rVV10 predicts that a 2D slab of vanadium manganese telluride VMn₃Te₈ [R3̄m, #166] (2 layers thick) has a net moment of 0.85 μB per atom.
PBE0 gives the potassium copper hydride KCuH₂ [I4̄2d, #122] a computed widest gap near the Fermi level of 4.232 eV and a computed gap between filled and empty levels of 4.232 eV.
DFT-HSE06 gives Sc₃P₂Bi [P6₃/mmc, #194] a density of states within about 0.4 eV of the Fermi level of 0.287 states/eV per atom.
DFT-HSE06 gives the neutral point defect Zr_Hf in hafnium zirconium carbide HfZr₄C₅ [I4/mmm, #139] (50-site supercell) a density of states within about 0.4 eV of the Fermi level of 0.097 states/eV per atom.
BEEF-vdW gives Mg₄CdGeS₄Te₂ [Cm, #8] (remark: doubtful: it includes the strain energy of another functional's geometry) an energy of mixing from Mg2CdS2Te and Mg2GeS2Te in the P3m1 structure of -8.371 meV/atom.
OFR2 gives Zr5Al3 [I4/mcm] (remark: doubtful: it includes the strain energy of another functional's geometry) an energy of formation of -0.39 eV per atom. When it is measured, the formation enthalpy is -384 kJ/mol (Knudsen effusion).
PET-MAD-S 1.6 (machine-learned potential) gives the magnesium ruthenium arsenide MgRuAs [P6̄2m, #189] a lowest optical phonon at the zone centre (negative if imaginary) of 126.0 cm⁻¹.
PBEsol+D3 predicts that the neutral point defect Sb_In (next to 1 As, 2 P and 1 Sb) in In₈P₆AsSb [Amm2, #38] (relative to the pure elements, supercell of 32 atoms) (remark: doubtful: it includes the strain energy of another functional's geometry) has a defect formation energy of 1.76 eV.
rev-vdW-DF2 gives a (100)-oriented surface of hafnium zirconium tantalum silicide HfZrTa₂Si₂ [I4mm, #107] (9.5 Å slab) a work function of 4.31 eV.
DFT-PBEsol gives Al₃In₂P₃Sb₂ [Imm2, #44] an energy of formation of -0.25 eV per atom.
BEEF-vdW predicts that a (101̄0)-oriented surface of CoO (cobalt(II) oxide) [P6₃mc, #186] (14.9 Å slab) (remark: not the ground state) has a largest spin moment on one atom of 2.149 μB.
DD-RSH-CAM gives Fr₃KBr₂Cl₂ [Cmmm, #65] a computed band gap of 7.11 eV.
OFR2 gives the neutral point defect Ta_Sn in Ti-Ta-Sn compound Ti₂TaSn [P4₂/mmc, #131] (relative to the pure elements, supercell of 32 atoms) (remark: doubtful: it includes the strain energy of another functional's geometry) a defect formation energy of 0.25 eV.
MS1 predicts that a (110)-oriented surface of Nb-Co-Al compound NbCo₄Al₅ [P4/mmm, #123] (8.0 Å slab) (remark: doubtful: it includes the strain energy of another functional's geometry) has a surface energy of 2.40 J/m².
MACE-MPA-0 (machine-learned potential) predicts that MgMo2Ni2Rh [I4mm] has a bulk modulus of 149 GPa.
MACE-MPA-0 (machine-learned potential) predicts that AlIn3O6 [Cm] has a volume of 12.5 Å³ per atom.